Calculated properties

Q: What does PET-OMAD-S (machine-learned potential) give for GeSi2C2Sn (P3m1, No. 156)?
A: The lowest q = 0 optical phonon frequency ν_opt (minus sign if imaginary) is 78.93 cm^-1.

Task: estimate the r2SCAN result for Sr substituting for Ba in ThCr2Si2-type BaPd2As2 (I4/mmm) (1 in 5).
Answer: average DOS within approximately ±0.4 eV of the Fermi level 0.446 states/eV per atom

Task: estimate the PBEsol result for the (110) surface of TaVC2 (P4/mmm, No. 123) (10.8 Å film).
Answer: surface energy σ 1.6 J/m2

Q: What does PBE give for LaSn2Pb (P4/mmm, No. 123)?
A: The volume is 29 Å³/atom.

Q: What does AM05 give for a (10-10) film of K2RhF6 (about 10 Å thick, with Na for the outermost K)?
A: The net magnetic moment μ is 0.1 μB/atom.

Q: What does PBE give for the (110) surface of RbNaClI (P4mm, No. 99) (6.5 Å film)?
A: The avg. NN distance rNN is 2.920 Å, the slab thickness d between the centres of the outermost atoms is 3.501 Å and the minimum nearest-neighbour distance is 2.641 Å.

Q: What does PBEsol give for the (100) surface of ordered Al0.5Ga0.5N (P-4m2, No. 115) (11.0 Å film)?
A: The surface energy σ is 2.2 J/m2.

Task: estimate the PBEsol result for nitrogen replacing oxygen in calcite-type CrBO3 (1 in 24).
Answer: calculated maximum gap around the Fermi energy 0.508 eV and calculated HOMO-LUMO gap 0.508 eV

Q: What does HSE06 give for niobium replacing tin (next to 6 S) in SnSSe (P3m1, No. 156) (1 in 8) (remark: doubtful: the step to a band edge, which was taken from another method's bands, may not hold here)?
A: The calculated HOMO-LUMO gap is 0.000 eV.

Q: What does r2SCAN give for the (010) surface of Ag2O3 (Fdd2, No. 43) (12.9 Å film)?
A: The surface energy σ is 1.3 J/m2.

Q: What does r2SCAN give for the (11-20) surface of ordered AlP0.5As0.5 (R3m, No. 160) (3.9 Å film)?
A: The surface energy σ is 0.7 J/m2.

Task: estimate the AM05 result for a neutral niobium-on-aluminum antisite defect (site 5 of 6) in TiTa2NbAl12 (Pmmm, No. 47) (32-atom cell, from the pure elements) (remark: doubtful: it includes the strain energy of another functional's geometry).
Answer: formation energy E_f 0.8 eV

Task: estimate the vdW-DF-cx result for the (100) surface of ordered Si0.5Ge0.5 (Pmma, No. 51) (5.9 Å film, hydrogen-capped).
Answer: ionization potential 4.8 eV

Task: estimate the HSEsol result for Pb2HfSnO6 (P4mm, No. 99).
Answer: calculated energy gap 3.4 eV

Q: What does WC give for the (11-20) surface of InAlPAs (R3m) (8.1 Å film) (remark: doubtful: it includes the strain energy of another functional's geometry)?
A: The surface energy σ is 0.8 J/m2.

Task: estimate the PBEsol result for the (100) surface of Fe3Ni2 (C2/m, No. 12) (17.0 Å film).
Answer: net magnetic moment μ 1.8 μB/atom

Task: estimate the r2SCAN+D3(BJ)-ATM result for the (010) surface of Na5LiC6 (Imm2) (12.1 Å film).
Answer: calculated lowest direct band-gap energy E_dir 3.731 eV

Task: estimate the r2SCAN result for the (010) surface of CrAs (Pnma) (3.6 Å film).
Answer: net magnetic moment μ 1.5 μB/atom

Task: estimate the PET-OMat-S (machine-learned potential) result for neutral interstitial nitrogen in InGaAlN3 (P3m1, No. 156) (36-atom cell, from the pure elements).
Answer: formation energy E_f 3.1 eV

Q: What does B3LYP give for nitrogen replacing oxygen (site 6 of 6) in HfWO5 (Pmm2, No. 25) (5% N)?
A: The calculated maximum gap around the Fermi energy is 1.094 eV, the calculated HOMO-LUMO gap is 1.094 eV, the total spin moment per cell is 1.002 Bohr magnetons and the largest local spin magnetic moment μ_spin is 0.562 Bohr magnetons.

Q: What does PBE give for the (010) surface of TiNbSi4 (Amm2, No. 38) (7.1 Å film)?
A: The work function Φ is 4.6 eV.

Task: estimate the PBEsol result for a neutral Bi vacancy (site 2 of 4) in Bi2Se (P-3m1) (36-atom cell) (remark: doubtful).
Answer: average DOS within approximately ±0.4 eV of the Fermi level 0.459 states/eV per atom

Q: What does r2SCAN give for the (110) surface of W6C5 (C2/m, No. 12) (4.4 Å film) (remark: doubtful: it includes the strain energy of another functional's geometry)?
A: The surface energy σ is 2.6 J/m2.

Q: What does LDA give for the (11-20) surface of Li2NbBiO6 (R-3) (5.3 Å film)?
A: The ionization potential is 6.9 eV.

Task: estimate the PBEsol result for InGaScAl3N6 (Cm, No. 8).
Answer: volume 12 Å³/atom

Q: What does r2SCAN+rVV10 give for the (001) surface of fcc Cu (3.6 Å film)?
A: The average DOS within approximately ±0.2 eV of the Fermi level is 0.321 states/eV per atom.

Q: What does optB88-vdW give for a neutral antimony-on-germanium antisite defect in a sheet of GeSb2Se2Te2 (28-atom cell, from the pure elements) (remark: doubtful: it includes the strain energy of another functional's geometry)?
A: The formation energy E_f is 0.2 eV.

Q: What does PBEsol give for antifluorite Li2S?
A: The volume is 15 Å³/atom.
Experimentally, it has a volume of 15.62 Å³/atom (diffraction).

Q: What does PBE give for a neutral H interstitial in NaH6TeO6F (R3) (30-atom cell) (remark: doubtful)?
A: The total spin moment per cell is 1 Bohr magnetons and the largest local spin magnetic moment μ_spin is 0.204 Bohr magnetons.

Q: What does PBEsol give for a two-dimensional crystal of NbSe2?
A: The work function Φ is 5.0 eV.

Q: What does PBEsol give for InGa5N6 (P31m)?
A: The volume is 12 Å³/atom.

Task: estimate the PBE result for a neutral O interstitial in In3Ga2AlAs6 (Cm) (36-atom cell, from the pure elements).
Answer: formation energy E_f -1.7 eV